When a neutral Al antisite on the Bi site (site 2 of 2) in rhombohedral bismuth iron aluminum oxide (Bi2FeAlO6) (No. 146) (40-atom supercell) is calculated with LDA (remark: not the ground state), the net spin moment of the cell is 20 μB and the largest spin moment on one atom is 4.084 μB. We ran PBEsol on the (10-10) surface of trigonal hafnium zirconium nitride (HfZr2N3) (No. 164) (thickness t = 5.5 Å) and found that its work function is 3.8 eV. When the (100) surface of SrAl4 (I4/mmm) (8.8 Å film) is calculated with LDA, the work function is 3.9 eV. In experiments on SrAl4 (body-centred tetragonal, I4/mmm), the work function is 3.05 eV (film, (001) face, UPS secondary electron cutoff). We ran HSE06+D3(BJ)-ATM on the (11-20) surface of Zn2SSe (P3m1) (5.9 Å film) and found that its ionization potential is 6.6 eV.